First-principles data

At the DFT (r2SCAN) level, a freestanding sheet of NbMoS2Se2 (remark: doubtful) shows a work function of 5.83 eV.

According to MACE-MPA-0 (machine-learned potential), a neutral vacancy on the Ga sublattice in GaSb (in the antimony-rich limit, using a cell of 32 atoms) has a defect formation energy of 1.05 eV.

According to DFT (PBE), an orthorhombic InAlGaAs3(110) slab [C2221] (16.5 Å thick film) has a calculated band gap of 0.40 eV.

At the DFT (PBE) level, Al incorporated on the Mg sublattice (site 2 of 3) in monoclinic Mg3PAs [Pm] (substituted fraction x = 1/18) (remark: doubtful: it includes the strain energy of another functional's geometry) shows a substitution energy of 1.11 eV.

According to HSE06@PBE, a freestanding sheet of orthorhombic BN [Fmm2] (1 layer thick) has a calculated smallest direct gap of 6.136 eV. Experiment gives BN (hexagonal (h-BN), P63/mmc) a smallest direct gap of 6.45 eV (film, doped, 300 K, photocurrent excitation spectroscopy).

At the DFT-LDA level, Sn incorporated on the Al sublattice (9-fold site) in cubic Ti6Ir7Al16 [Fm-3m] (substituted fraction x = 1/16) shows a density of states within about 0.4 eV of the Fermi level of 0.438 states/eV per atom.

According to DFT (PBEsol), a B2 LiPd(110) slab (10.4 Å thick film) has a surface energy of 1.19 J/m2.

At the DFT (PBE) level, monoclinic Y3In2Al3N8 [Cm] shows a hole mass (harmonic mean over directions) of 0.656 m_e.

According to PET-OMAD-S (machine-learned potential), the (110) surface of LiLu2Pt [Fm-3m] (9.6 Å film) has a surface energy of 1.16 J/m2.

According to PBE+D3(BJ), monoclinic Mo3SeS5 [Cm] has a lattice constant a of 5.494 Å, a lattice constant b of 9.515 Å, a lattice constant c of 6.321 Å, a density of 5.534 g/cm³, a mean distance to the nearest neighbour of 2.412 Å and a β of the conventional cell of 106.8 °.

According to MACE-MPA-0+D3(BJ) (machine-learned potential), monoclinic HfZr2TiSO7 [C2] has a volume of 14.9 Å³/atom.

According to DFT (PBEsol), a thin (001)-oriented layer of TaNiB2 (approximately 8 Å thick, with Pt on the outermost Ni sites) has a work function of 5.31 eV.

At the PBE+D3 level, the (001) surface plane of strontianite (SrCO3) (12.8 Å thick film) (remark: doubtful) shows a calculated smallest direct gap of 4.332 eV.

According to DFT (PBE), a neutral vacancy on the vanadium sublattice in trigonal InVC2 [P3m1] (simulation box of 36 atoms) (remark: doubtful: the moment doesn't fit the electron count, so bands are partly filled on this k-mesh) has a net spin moment of the cell of 1.449 μB and a largest spin moment on one atom of 0.301 μB.

At the DFT (PBEsol) level, Hf4Nb2C3N3 [Pm] shows a mean distance from Hf to its 6 nearest neighbours of 2.254 Å.

At the DFT (PBEsol) level, Fe incorporated on the In sublattice in rhombohedral InAs [R-3m] (1-in-16 doping, with +0.8% equibiaxial strain parallel to (111)) shows a substitution energy of 0.30 eV.

At the DFT (r2SCAN) level, Ga4AlAs4Sb [P1] shows a calculated widest gap near the Fermi level of 0.833 eV and a calculated gap between filled and empty levels of 0.833 eV.

At the DFT (PBEsol) level, Al incorporated on the Si sublattice in a sheet of Si2CO2 (substituted fraction x = 1/8) shows a height between the outermost atoms of 4.034 Å, a mean distance from the doped site to its 4 nearest neighbours of 1.881 Å and a change in area per atom of -0.343 %.

According to RPBE, orthorhombic Sc2AlN3 [Immm] has a calculated widest gap near the Fermi level of 0.593 eV and a calculated gap between filled and empty levels of 0.593 eV.

At the DFT (PBE) level, a rhombohedral ZnSnN2(11-20) slab [R3m] (5.1 Å thick film) shows an electron affinity of 5.00 eV.

At the DFT-LDA level, a sheet of WSSe [R3m] (1 layer) (remark: doubtful) shows an electron affinity of 3.87 eV.

At the PW91 level, GeSn3O8 [Pmmm] shows a calculated band gap of 0.45 eV.

According to DFT (PBEsol), monoclinic ZrTiO4 [Pc] has a mean distance from Zr to its 7 nearest neighbours of 2.140 Å.

According to DFT (r2SCAN), a Rh(111) slab (4.4 Å thick film) has a work function of 5.17 eV. When it is measured, the work function is 5.2 eV (single crystal, (111) face).

At the DFT (PBE) level, cubic CsTlBr3 [Pm-3m] shows a density of states within about 0.4 eV of the Fermi level of 0.210 states/eV per atom.

At the DFT (PBE) level, a (0001) film of Mg3Sn (about 13 Å thick, with In for the outermost Mg) (remark: doubtful) shows a density of states within about 0.2 eV of the Fermi level of 0.453 states/eV per atom.

At the DFT-LDA level, chalcopyrite CuAlS2 [I-42d] shows a volume of 17.8 Å³/atom. Measurements on it find a volume of 18.57 Å³/atom (diffraction).

At the DFT (PBE) level, an orthorhombic HfMoSi(100) slab [Pnma] (10.4 Å thick film) shows a surface energy of 2.90 J/m2.

According to DFT (r2SCAN), a neutral vacancy on the C sublattice (next to 3 Al and 3 Zr) in rhombohedral Al4Zr2C5 [R-3m] (44-atom supercell, elemental reference states) has a defect formation energy of 1.23 eV.

According to DFT (r2SCAN), Mg3Zn2CdO6 [Pm] has an energy of formation of -2.18 eV/atom.

At the DFT (PBE) level, a trigonal Cd2SeTe(11-20) slab [P3m1] (4.5 Å thick film) shows a surface energy of 0.16 J/m2.

At the DFT-LDA level, As incorporated on the S sublattice (next to 3 Zr) in hexagonal ZrMoS4 [P-6m2] (doped with 25% arsenic) shows a density of states within about 0.4 eV of the Fermi level of 0.291 states/eV per atom.